Simulation summary

Task: estimate the r2SCAN result for NbHf3C4 (R-3m).
Answer: attenuation length at a wavelength of 30.4 nm from time-dependent DFT 6.7 nm, attenuation length at a wavelength of 58.4 nm from time-dependent DFT 7.6 nm, reflectivity at 30.4 nm (TDDFT) 3.23 % and reflectivity at 58.4 nm (TDDFT) 29.8 %

Task: estimate the r2SCAN result for Cu4CaP2 (P42/mnm).
Answer: computed band gap 0.0 eV

Task: estimate the PBEsol+DMFT at 600 K with no U on the anions result for clinopyroxene MnCaGe2O6.
Answer: photon energy at which an insulator's DMFT absorption coefficient reaches 5 μm⁻¹ 3.5 eV, DMFT absorption coefficient at 633 nm 0.3 per μm, DMFT-calculated reflectivity R at λ = 633 nm 11 %, paramagnetic band gap in the DMFT optical calculation 1.6 eV and DMFT solar absorptance of a 200 nm film 9.1 %
As measured, MnCaGe2O6 (C2/c) has a band gap of 3.44 eV (powder, diffuse reflectance).

Q: What does r²SCAN, with independent particles give for Al3ZnMg2 (R-3m)?
A: The extinction coefficient κ of the film at a wavelength of 193 nm is 1.97, the film n at 193 nm is 0.22 and the thickness for OD 3 at 193 nm is 62 nm.